{"formula": "Zr3TaTi4Si8", "sg": "Pmm2", "xc": "DFT-PBEsol", "remark": "doubtful: it includes the strain energy of another functional's geometry", "E_f [eV per atom]": -0.56}
{"formula": "fluorite-type CoSi2", "sg": "Fm-3m", "xc": "DFT (LDA)", "mean atomic volume [Å3/atom]": 12.3, "measured": "volume = 12.87 Å³/atom (diffraction)"}
{"formula": "InScO3", "sg": "P3m1", "xc": "DFT (LDA)", "electron effective mass [m_e]": 0.35}
{"formula": "MoVSi2", "sg": "Cmmm", "case": "on the lattice of TiVSi2", "xc": "DFT-PBE", "mean nearest-neighbor separation [Å]": 2.532, "⟨d⟩ from the Mo site to its 12 NNs [Å]": 2.741}
{"formula": "LaB6", "sg": "Pm-3m", "case": "on the lattice of CaB6", "xc": "MACE-MPA-0 (machine-learned potential)", "B0 [GPa]": 214, "measured": "unstrained LaB6 (Pm-3m): bulk modulus = 163.2 GPa (single crystal, 300 K, derived from measured elastic constants, sound velocity)"}
{"formula": "CdGeNSb", "sg": "P3m1", "xc": "DFT-PBEsol", "remark": "without LO-TO splitting", "highest-frequency Γ mode without LO–TO splitting [cm^-1]": 604}
{"formula": "LiCoRhF6", "sg": "P42nm", "xc": "DFT (r2SCAN)", "net spin moment [μB/atom]": 0.33}
{"formula": "ordered Si0.5Sn0.5", "sg": "Cm", "xc": "AM05", "mean atomic volume [Å3/atom]": 26.8}
{"formula": "ordered Ge0.2Si0.8", "sg": "R-3m", "xc": "PET-OMat-S (machine-learned potential)", "mean atomic volume [Å3/atom]": 21.0}
{"formula": "Mg4HfSiO8", "sg": "C2/m", "case": "+1% uniaxial strain along [010]", "xc": "PET-OMAD-S (machine-learned potential)", "strain energy [meV atom⁻¹]": 0.542, "σ_uniaxial (tensile > 0) [GPa]": 1.613}
{"formula": "SnF2Br2", "sg": "Cmmm", "case": "+2.4% biaxial strain in the (010) plane, other dimensions held", "xc": "rVV10", "remark": "doubtful", "hole effective mass mh* harmonically averaged over directions [m_e]": 4.548}
{"formula": "Fe3Mn6GeSi2", "sg": "P-3m1", "xc": "MACE-MPA-0 (machine-learned potential)", "G_VRH [GPa]": 71.18, "VRH Young's modulus [GPa]": 179.0, "elastic stiffness coefficient c11 [GPa]": 256.5, "elastic stiffness coefficient c12 [GPa]": 69.16, "elastic stiffness coefficient c13 [GPa]": 41.89, "elastic stiffness coefficient c33 [GPa]": 286.9}
{"formula": "WMoS3Se", "sg": "P3m1", "case": "at 2 GPa", "xc": "rev-vdW-DF2", "mean atomic volume [Å3/atom]": 17.9}
{"formula": "ScVCu2", "sg": "P4/mmm", "xc": "SevenNet-l3i5 (machine-learned potential)", "G_VRH [GPa]": 40.80, "VRH Young's modulus [GPa]": 110.5, "elastic stiffness coefficient c11 [GPa]": 150.3, "elastic stiffness coefficient c12 [GPa]": 119.2, "elastic stiffness coefficient c13 [GPa]": 108.8, "elastic stiffness coefficient c33 [GPa]": 155.5}
{"formula": "GeSi2C2", "sg": "R3m", "case": "at 1.5 GPa", "xc": "rev-vdW-DF2", "D(E) averaged from about 0.2 eV below to about 0.2 eV above EF [states/eV per atom]": 0.222}
{"formula": "CdI2", "case": "2D sheet, +1% biaxial strain in its plane", "xc": "HSEsol", "computed Eg [eV]": 3.48}